At the PBEsol level, monoclinic In2ScYN4 (space group Pm) (-1.5% (001) biaxial strain) shows a volume of 12 Å³/atom. According to AM05, Ni (space group Fm-3m) (spins ferromagnetic) has a volume of 10 Å³/atom. When Ni (Fm-3m) is measured, the volume is 10.94 Å³/atom (293 K, diffraction). According to LDA, trigonal MoHfN2 (space group P3m1) (remark: doubtful: it includes the strain energy of another functional's geometry) has a formation energy of -1.3 eV/atom. At the rev-vdW-DF2 level, monoclinic MoPtTe4 (space group P2/m) (at 1 gigapascals) shows a volume of 25 Å³/atom. At the PET-MAD-S 1.6 (machine-learned potential) level, cubic Sn2LaNaO6 (space group Fm-3m) shows a volume of 13 Å³/atom. At the LDA level, tetragonal Ti2ZrHf2N5 (space group I4/mmm) (+1.5% (001) biaxial strain) shows a calculated band gap of 0.0 eV. At the SevenNet-l3i5 (machine-learned potential) level, monoclinic GaScN2 (space group C2/m) shows a volume of 11 Å³/atom. At the LDA level, monoclinic AlIn2P2As (space group Cm) shows an electron effective mass of 0.08 m_e. At the r2SCAN+rVV10 level, Ru2CoPtSi8 (space group P2/m) shows a density of states within about 0.4 eV of the Fermi level of 0.382 states/eV per atom. At the PET-OMat-S (machine-learned potential) level, monoclinic Zn2CdMgO4 (space group Cm) (ε_[010] = -3%, uniaxial) shows an energy relative to the unstrained cell of 4.074 meV/atom and a uniaxial stress, positive in tension of -3.227 GPa. At the PBE+D3(BJ) level, VAsF (space group P3m1) shows a lattice constant a of 2.782 Å, a lattice constant c of 18.97 Å, a density of 5.676 g/cm³ and a mean distance to the nearest neighbour of 2.248 Å. According to SevenNet-l3i5 (machine-learned potential), trigonal AuLi2Cl3 (space group P-3m1) (remark: without LO-TO splitting) has a highest zone-center phonon of 355 cm-1. At the PBEsol level, InAlGe (space group P63/mmc) (at 2 GPa) shows a volume of 21 Å³/atom. At the SCC-DFTB (tight binding) level, β-tin Si (space group I4_1/amd) shows a volume of 17 Å³/atom. As measured, Si (Fd-3m) has a volume of 20.02 Å³/atom (298 K, diffraction). At the PBEsol level, TiNbO4 (space group I-4m2) shows a magnetic moment of 0.1 μB/atom. At the PBEsol level, orthorhombic TiAl2O5 (space group Cmc2_1) (ε_[010] = +1%, uniaxial) shows a longest distance from Ti to its first shell of neighbours of 2.159 Å and a mean transverse strain of -0.248 %. According to PBE+D3(BJ), MoSeS (space group P-6m2) (-0.75% biaxial strain in the (0001) plane) has a volume of 18 Å³/atom. At the LDA level, 3C-GaP (remark: without LO-TO splitting) shows a highest zone-center phonon of 373 cm-1. In the lab, it shows a highest zone-centre phonon of 365 cm⁻¹ (zincblende, quoted experimental phonon frequency). According to LDA, trigonal Pt3NbSSe7 (space group P3m1) has a density of states within about 0.4 eV of the Fermi level of 0.359 states/eV per atom. According to PBEsol, trigonal YLaO3 (space group P3m1) has a volume of 15 Å³/atom. According to PBE+U, triclinic Zr2MnKF11 (space group P-1) has a largest spin moment on one atom of 4.700 μB. According to PBE+U, monoclinic NiCs2P2O7 (space group Cc) has a formation energy of -2.5 eV/atom. According to r2SCAN+rVV10, monoclinic MgAgBO3 (space group C2/c) (using the NaMgBO3 cell parameters) has a hole mass (harmonic mean over directions) of 1.312 m_e. According to PBEsol, Bh CoPt (space group P-6m2) has a density of states within about 0.2 eV of the Fermi level of 0.984 states/eV per atom, a mean Fermi velocity of 3.718 10⁵ m/s, a spin polarisation near the Fermi level of -62.99 % and a largest spin moment on one atom of 1.879 μB. When CoPt (CuAuI type, P4/mmm) is measured, the ordered moment is 1.6 μB (for Co, ordered).